Compound, Symmetry, Case, Method, Result, observed
NbO2 (niobium dioxide), P21/c, -, r2SCAN meta-GGA, bulk elastic modulus 229 GPa, "NbO2 (distorted rutile (alpha), I41/a): bulk modulus 230 GPa (powder, equation of state from x-ray diffraction)"
SrInAlO4, Pna21, -, r2SCAN meta-GGA, heat of formation -2.65 eV atom⁻¹, -
V2Os2H3, Pbam, (021) surface, r2SCAN meta-GGA, electron work function 4.36 eV, -
Y2HfSi, Pnma, -, r2SCAN meta-GGA, volume per atom 25.5 Å³ per atom, -
Hf2O6Si, P-1, -, r2SCAN meta-GGA, heat of formation -3.52 eV atom⁻¹, -
ORhSe, Iba2, -, r2SCAN+rVV10, volume per atom 14.2 Å³ per atom, -
Si(SeO3)2, P63mc, (11-20) surface, r2SCAN meta-GGA, surface formation energy 0.30 J/m², -
La2NiN2, I4/mmm, -, r2SCAN meta-GGA, volume per atom 17.0 Å³ per atom, -